Simulation summary

* FeNiO2 (P4/mmm), -2.25% biaxial strain parallel to (001): GGA-PBEsol magnetic moment 1.4 μB per atom
* GeHfO4 (P-4m2), same cell size and shape as HfVO4: r²SCAN mean nearest-neighbour (NN) spacing 1.945 Å, mean distance d_avg of the 4 nearest atoms from the Ge site 1.920 Å
* rock-salt AgCl (Fm-3m), under biaxial strain of +2% in the (001) plane, other dimensions fixed: LDA energy relative to the unstrained structure 6.326 meV per atom, mean biaxial stress (tension positive) 2.623 GPa
* MoRe3S4Te4 (R3m): GGA-PBEsol calculated Eg 0.0 eV
* HfO4Si (P312): WC calculated smallest valence-to-conduction band gap at the same k-point 4.929 eV
* Al4P2AsSb (Cm): GGA-PBE mean distance d_avg of the 4 nearest atoms from the Al site 2.489 Å
* AgAlCd2Te4 (Amm2): MACE-MPA-0 (machine-learned potential) V/N 34 Å3/atom
* PtAu (Pm-3m): GGA-PBEsol E_f 0.1 eV atom⁻¹
* Cu2NiSn (Pm), +0.5% [100] uniaxial strain: MACE-MPA-0 (machine-learned potential) V/N 14 Å3/atom; vs observed: unstrained Cu2NiSn (Fm-3m): volume 13.26 Å³/atom (diffraction)
* GeSe4Sn3 (Pm), -1% biaxial strain parallel to (001): rev-vdW-DF2 V/N 26 Å3/atom
* Fe10NiTiTm (Imm2): GGA-PBE lattice constant a 4.673 Å, lattice constant b 8.480 Å, length of lattice vector c 8.426 Å
* NbO5Ta (Immm), at 3 GPa: GGA-PBE lattice constant a 3.841 Å, lattice constant b 7.738 Å, length of lattice vector c 13.09 Å, ρ 6.041 g/cc, mean nearest-neighbour (NN) spacing 1.933 Å, distance from oxygen to the closest atom in its first coordination shell 1.900 Å
* Co3Ir (P-6m2), under biaxial strain of +2% in the (0001) plane, other dimensions fixed: revTPSS magnetic moment 1.4 μB per atom
* CaHg2Sb2 (I4/mmm), at 4 GPa: GGA-PBEsol (remark: doubtful) V/N 25 Å3/atom
* IrMnNbNi (Pmm2), +1% [100] uniaxial strain: MACE-MPA-0 (machine-learned potential) energy relative to the unstrained structure 0.802 meV per atom, applied uniaxial stress (σ > 0 for tension) 1.752 GPa
* BiK2NbO6 (Pmm2): GGA-PBEsol density of states within about 0.2 eV of the Fermi energy 0.256 states/eV per atom